t-sodium thioantimonate
functional: RPBE
remark: without LO-TO splitting
highest optical phonon frequency at Γ: 369 1/cm

monoclinic zirconium trisulfide (ZrS3) (P21/m, #11)
functional: PBEsol, harmonic, on the crystal relaxed again in that
remark: without LO-TO splitting
highest optical phonon frequency at Γ: 514 1/cm
measured: highest zone-centre phonon = 530 cm⁻¹ (298 K, Ag mode, Raman)

monoclinic dicopper tin trisulfide
functional: OFR2
remark: without LO-TO splitting
highest optical phonon frequency at Γ: 347 1/cm

Sc3CrO6 (R-3)
functional: r2SCAN+U
remark: without LO-TO splitting
highest optical phonon frequency at Γ: 698 1/cm

vanadium aluminum carbide MAX phase (P63/mmc, #194)
functional: PET-MAD, harmonic, on a structure that the potential relaxed and DFT didn't
remark: without LO-TO splitting
highest optical phonon frequency at Γ: 698 1/cm

Cs2SnI6 (Fm-3m)
functional: B3LYP
remark: without LO-TO splitting
highest optical phonon frequency at Γ: 147 1/cm

BiCu3S3 (P212121)
functional: r2SCAN0
remark: without LO-TO splitting
highest optical phonon frequency at Γ: 349 1/cm
measured: BiCu3S3 (P212121): highest zone-centre phonon = 331 cm⁻¹ (film, Raman)

wurtzite zinc(II) oxide (P63mc, #186)
functional: revTPSS
remark: without LO-TO splitting
highest optical phonon frequency at Γ: 523 1/cm
measured: highest zone-centre phonon = 552 cm⁻¹ (the silent B1 mode, at 10 K, by inelastic neutron scattering, on a single crystal)

tetragonal barium tungstate
functional: SCAN
remark: without LO-TO splitting
highest optical phonon frequency at Γ: 948 1/cm
measured: highest zone-centre phonon = 926 cm⁻¹ (scheelite, single crystal, 300 K, Raman scattering)

magnetite (ferroferric oxide) (Fd-3m, #227)
functional: PBE
remark: without LO-TO splitting
highest optical phonon frequency at Γ: 599 1/cm
measured: highest zone-centre phonon = 670 cm⁻¹ (cubic spinel (above Verwey transition), single crystal, 150 K, polarized Raman scattering)

tetragonal sodium thiophosphate (P-421c, #114)
functional: AM05
remark: without LO-TO splitting
highest optical phonon frequency at Γ: 553 1/cm
measured: highest zone-centre phonon = 570 cm⁻¹ (powder, 100 K, Raman)

rhombohedral Bi2Te3 (R-3m)
functional: B3LYP
remark: it relaxed far from the starting structure; without LO-TO splitting
highest optical phonon frequency at Γ: 141 1/cm
measured: highest zone-centre phonon = 132.1 cm⁻¹ (Raman)

spinel mercury chromium sulfide
functional: rev-vdW-DF2
remark: without LO-TO splitting
highest optical phonon frequency at Γ: 370 1/cm

wurtzite beryllia
functional: rVV10
remark: without LO-TO splitting
highest optical phonon frequency at Γ: 866 1/cm
measured: highest zone-centre phonon = 1097 cm⁻¹ (bromellite, Raman)

rocksalt cobalt monoxide (Fm-3m, #225)
functional: RPBE
remark: without LO-TO splitting
highest optical phonon frequency at Γ: 293 1/cm
measured: highest zone-centre phonon = 335.7 cm⁻¹ (rocksalt, paramagnetic, single crystal, 295 K, infrared reflectivity)

galena (lead(II) sulfide) (Fm-3m, #225)
functional: r2SCAN+rVV10
remark: without LO-TO splitting
highest optical phonon frequency at Γ: 61 1/cm
measured: highest zone-centre phonon = 65.04 cm⁻¹ (300 K, zone-centre TO phonon)

ε-iron monosilicide
functional: optB88-vdW
remark: without LO-TO splitting
highest optical phonon frequency at Γ: 458 1/cm
measured: highest zone-centre phonon = 454 cm⁻¹ (cubic B20, single crystal, 4 K, far-infrared reflectivity)

kyawthuite (bismuth antimonate)
functional: r2SCAN, harmonic
remark: without LO-TO splitting
highest optical phonon frequency at Γ: 774 1/cm
measured: highest zone-centre phonon = 783 cm⁻¹ (powder, Raman)

zincblende zinc sulphide
functional: r2SCANh
remark: without LO-TO splitting
highest optical phonon frequency at Γ: 275 1/cm
measured: highest zone-centre phonon = 277 cm⁻¹ (Raman scattering at room temperature)

Mg2Si (Fm-3m)
functional: r2SCAN+rVV10
remark: without LO-TO splitting
highest optical phonon frequency at Γ: 287 1/cm
measured: highest zone-centre phonon = 266.9 cm⁻¹ (300 K, infrared-active TO mode)

chalcostibite copper antimony disulfide
functional: optB88-vdW
remark: without LO-TO splitting
highest optical phonon frequency at Γ: 323 1/cm
measured: CuSbS2 (orthorhombic chalcostibite, Pnma): highest zone-centre phonon = 332 cm⁻¹ (film, Raman spectroscopy)

AlN (F-43m)
functional: rVV10
remark: without LO-TO splitting
highest optical phonon frequency at Γ: 631 1/cm
measured: AlN (F-43m): highest zone-centre phonon = 646 cm⁻¹ (film, infrared spectroscopic ellipsometry)

hexagonal barium manganite (BaMnO3) (P63mc, #186)
functional: r2SCAN+rVV10
remark: without LO-TO splitting
highest optical phonon frequency at Γ: 680 1/cm
measured: highest zone-centre phonon = 663 cm⁻¹ (polycrystal, 300 K, infrared reflectivity)

spinel cadmium chromite
functional: r2SCAN+rVV10
remark: without LO-TO splitting
highest optical phonon frequency at Γ: 696 1/cm
measured: highest zone-centre phonon = 647 cm⁻¹ (cubic spinel, single crystal, 290 K, Raman scattering)